DFT results

PtIn$_2$ intermetallic (space group Fm-3m)
functional: GGA-PBEsol
cell volume per atom: 21.6 Å3/atom
experiment: volume 21.37 Å³/atom (diffraction)

(010)-oriented CuGeSiP$_3$ surface (space group Cm), 3.7 Å thick film
functional: LDA
EA: 4.59 eV

Ag10FeCu5 (space group I4mm), far pair
functional: r²SCAN
remark: doubtful: the run may have ended in a false, metastable or unconverged electronic or spin state
pair binding energy (negative = bound): 0.159 eV

Sc2MoGa5 (space group I4mm), (100) surface, 9.2 Å film
functional: r²SCAN
average DOS within approximately ±0.2 eV of the Fermi level: 0.554 states/eV per atom

nickel zinc germanide (Ni$_2$Zn$_3$Ge) (space group Fd-3m)
functional: GGA-PBEsol
average DOS within approximately ±0.4 eV of the Fermi level: 0.332 states/eV per atom

Zr2VAl3 (space group R-3m), neutral Al-on-Zr antisite, 24-atom cell
functional: r²SCAN
average DOS within approximately ±0.4 eV of the Fermi level: 0.728 states/eV per atom

Zr$_6$AuGa intermetallic (space group Pm-3), neutral Zr on the Au site ($\mathrm{Zr_{Au}}$), 32-atom supercell, elemental reference states
functional: HSE
remark: doubtful: it includes the strain energy of another functional's geometry
formation energy E$_f$: 2.86 eV

indium silver gallium sulfide (In$_3$AgGa$_4$S$_8$) (space group P4/m)
functional: HSE
calculated band-gap energy: 0.40 eV

AgIn2AsSe2 (space group I-4m2), (100) surface, 8.5 Å film
functional: GAM
surface energy per unit area: 0.34 J/m²

lanthanum antimonide (La$_2$Sb) (space group P4/nmm), (001) facet, 9.0 Å thick film
functional: HSE
remark: doubtful: it includes the strain energy of another functional's geometry
surface energy per unit area: 0.68 J/m²

Mo$_3$Rh$_5$ intermetallic (space group Amm2), neutral Rh on the Mo site ($\mathrm{Rh_{Mo}}$) (site 3 of 3), supercell of 32 atoms, under rhodium-rich conditions
functional: GGA-PBEsol
formation energy E$_f$: -0.38 eV

La$_2$Ni$_4$GeSb$_3$ (space group P-4m2)
functional: r²SCAN
average DOS within approximately ±0.4 eV of the Fermi level: 0.518 states/eV per atom